Task: estimate the hybrid DFT (HSE06) result for Mg3Hg2SeTe4 [R3m] (-2% biaxial strain in the (0001) plane).
Answer: volume 32.1 Å³/atom

Q: What does DFT-PBEsol give for MgAs2O6 [P-31m]?
A: The volume is 10.1 Å³/atom.

Q: What does DFT (r2SCAN) give for Sc2AsTe [R-3m]?
A: The volume is 22.9 Å³/atom.

Q: What does TPSS give for Zr4Ir7Ge6 [Im-3m]?
A: The density of states within about 0.4 eV of the Fermi level is 0.314 states/eV per atom.

Q: What does TM give for VMoN2 [P-6m2]?
A: The volume is 9.3 Å³/atom.

Task: estimate the hybrid DFT (HSE06) result for YZrTiNi9 [R3m] (+2% biaxial strain in the (0001) plane, other dimensions held).
Answer: calculated band gap 0.00 eV

Q: What does DFT-PBEsol give for MnAgIn2Te4 [I-42m] (-3% biaxial strain in the (001) plane)?
A: The lattice constant a is 6.291 Å, the lattice constant c is 13.09 Å, the density is 5.788 g/cm³, the mean distance to the nearest neighbour is 2.691 Å, the shortest distance from In to its first shell of neighbours is 2.852 Å and the longest distance from In to its first shell of neighbours is 2.852 Å.

Q: What does SG4 give for Hf3Ti3CoSb2 [P-62m] (remark: without LO-TO splitting)?
A: The top optical phonon is 242 cm-1.

Q: What does hybrid DFT (HSE06) give for PtAgRu6 [P2/m]?
A: The elastic Debye temperature is 466.4 K.

Task: estimate the vdW-DF2 result for MgTiCdGa [Pmmm] (-1% biaxial strain in the (010) plane).
Answer: density of states within about 0.2 eV of the Fermi level 0.576 states/eV per atom, mean Fermi velocity 3.740 10⁵ m/s, energy relative to the unstrained cell 1.686 meV/atom and mean in-plane stress, positive in tension -1.243 GPa

Q: What does r²SCAN+rVV10 give for InAl2C [P6_3/mmc]?
A: The density of states within about 0.2 eV of the Fermi level is 0.118 states/eV per atom.

Task: estimate the mBEEF result for PtAg [Pmmn].
Answer: energy of formation 0.00 eV/atom

Q: What does PET-OMat-S (machine-learned potential) give for fluorite-type PtSn2 (+0.75% biaxial strain in the (111) plane)?
A: The energy relative to the unstrained cell is -0.005 meV/atom and the mean in-plane stress, positive in tension is 0.084 GPa.

Q: What does DFT-PBEsol give for CrIr [P4/mmm]?
A: The elastic constant C13 is 237.8 GPa, the elastic constant C33 is 519.3 GPa, the elastic constant C44 is 243.8 GPa, the Poisson's ratio (Hill average) is 0.258, the longitudinal speed of sound in a polycrystal is 6.130 km/s and the transverse speed of sound in a polycrystal is 3.501 km/s.

Task: estimate the hybrid DFT (HSE06) result for cubic Mg2Si.
Answer: volume 21.1 Å³/atom
Experimentally, Mg2Si (Fm-3m) has a volume of 21.34 Å³/atom (diffraction).

Q: What does SCAN give for Ti2PtNiGe2 [R3m]?
A: The hole mass (harmonic mean over directions) is 0.937 m_e.

Q: What does r²SCAN+D3(BJ) give for CISb [Pmmn]?
A: The volume is 37.9 Å³/atom.

Q: What does hybrid DFT (HSE06) give for AsInS2 [R3m]?
A: The volume is 23.7 Å³/atom.

Q: What does DFT-PBEsol give for Ga2AlN2Sb [P3m1]?
A: The density of states within about 0.2 eV of the Fermi level is 0.208 states/eV per atom.

Task: estimate the DFT (r2SCAN) result for ordered Ge0.75Si0.25 [C2/m] (+1.5% uniaxial strain along [100], other dimensions held).
Answer: hole mass (harmonic mean over directions) 0.102 m_e

Task: estimate the hybrid DFT (HSE06) result for InAl5N5Sb [P3m1] (remark: doubtful: it includes the strain energy of another functional's geometry).
Answer: energy of formation -1.18 eV/atom

Q: What does DFT-PBEsol give for Pb5SnS5Te [P3m1]?
A: The energy of formation is -0.43 eV/atom.

Q: What does DFT-PBEsol give for Au6In2Sn [C2/m]?
A: The volume is 19.1 Å³/atom.

Q: What does DFT-PBEsol give for Pb2AlBiO6 [Fm-3m]?
A: The volume is 12.7 Å³/atom.